Compound  Symmetry  Case  experimental value  Theory  Remark  Result
Ca₂MnAs₂  Ibam  -  -  DFT-r2SCAN  -  D_calc 3.94 g/cm³; energy relative to competing phases -37 meV atom⁻¹; energy of cohesion 3.80 eV/atom
norsethite BaMg(CO₃)₂  R3̄m  -  -  DFT-r2SCAN  -  magnetic moment per atom 0.00 μB/atom
RbAl(SeO4)2  P-1  -  -  DFT-r2SCAN  -  electronic part of the relative permittivity at the r²SCAN level 2.47
Li₂CuAs  F4̄3m  -  -  DFT-r2SCAN  -  magnetic moment per atom 0.00 μB/atom
Sr3Os2Tc2O12  R32  -  -  r2SCAN+rVV10  -  formation energy per atom -2.09 eV/atom
MgIrZn  Pnma  -  -  DFT-r2SCAN  -  average volume per atom 14.9 Å³ per atom
LaEuScZrO6  P21  temperature: 2400  -  PET-OMat, by classical dynamics at 300 K  -  coefficient of linear thermal expansion (CLTE) at 300 K from MD simulations using a universal machine-learning potential 11.0 ppm/°C
Li7CuO2(O2)4  C2/m  -  -  DFT-PBE  -  D_calc 2.78 g/cm³; energy relative to competing phases 44 meV atom⁻¹; energy of cohesion 3.72 eV/atom; Fermi-level density of states 0.14 per eV per atom
NaTbS₂  R3̄m  -  -  DFT-HSE06  4f levels left out  theoretical VBM–CBM gap 3.05 eV
clinopyroxene MgGeO₃  C2/c  -  volume 10.88 Å³/atom (293 K, diffraction)  DFT-PBE  -  average volume per atom 11.3 Å³ per atom
Cs₂MnCl₅  Pnma  double counting: following, kelvin: 600  -  PBEsol+DMFT at 600 K, paramagnetic  -  Eg (DMFT, paramagnetic) 0.8 eV; largest screened local moment along one axis from paramagnetic DMFT 4.1 Bohr magnetons; largest DMFT instantaneous on-site magnetic moment (z component) 4.17 Bohr magnetons
Li3GaSn2  I41/amd  -  -  derived from the RPA on formation and cohesion (on PBEsol's orbitals)  -  RPA-calculated energy of formation per atom of lithium -0.71 eV
Cs₂NaLaAs₂  P3m1  -  -  DFT-r2SCAN  -  theoretical VBM–CBM gap 0.00 eV
Sr₄Cr₂Ru₂O₁₁  I4mm  -  -  DFT-r2SCAN  -  maximum local moment m_max 2.13 Bohr magnetons; Js 0.00 T; energetic preference for ferromagnetism over the lowest-lying alternative ordering -266 meV per magnetic atom
ScAgSn  Pnma  no spin  ScAgSn (P-62m): volume 20.94 Å³/atom (293 K, diffraction)  DFT-r2SCAN  -  average volume per atom 21.4 Å³ per atom
EuSc₃O₅  Cmcm  -  -  DFT-r2SCAN  -  D_calc 5.54 g/cm³; energy relative to competing phases 38 meV atom⁻¹; energy of cohesion 6.69 eV/atom; Fermi-level density of states 0.17 per eV per atom
LiScO2  I41/amd  -  -  r2SCAN+rVV10  -  D_calc 3.47 g/cm³; energy relative to competing phases -72 meV atom⁻¹; energy of cohesion 6.18 eV/atom
Mn₅Ni₄Be₂Sb  P4/mmm  -  -  r2SCAN+rVV10  -  D_calc 7.22 g/cm³; energy relative to competing phases 58 meV atom⁻¹; energy of cohesion 4.20 eV/atom; Fermi-level density of states 0.29 per eV per atom
ZnBe₂Pt₂S₅  Imm2  -  -  HSEsol  -  theoretical smallest direct gap 2.62 eV; energy relative to competing phases 50 meV atom⁻¹
RbOH  Cmc21  -  -  DFT-PBE  -  theoretical smallest direct gap 3.43 eV
LiSrN₂  Amm2  -  -  DFT-r2SCAN  the magnetic order is undecided  maximum local moment m_max 0.18 Bohr magnetons; Js 0.00 T; magnitude of the spin polarization at the Fermi level 0.0 %; energetic preference for ferromagnetism over the lowest-lying alternative ordering -1 meV per magnetic atom
Co3Fe2O8  R-3m  -  -  r2SCAN+U  -  formation energy per atom -1.21 eV/atom
Fe2O3  Cm  -  Fe2O3 (hematite, R-3c): density 5.26 g/cm³ (specific gravity)  r2SCAN+U  -  D_calc 4.78 g/cm³; energy relative to competing phases 73 meV atom⁻¹
Fe3Rh7  Cmmm  -  -  DFT-r2SCAN  -  D_calc 10.99 g/cm³; energy of cohesion 5.31 eV/atom; Fermi-level density of states 0.906 per eV per atom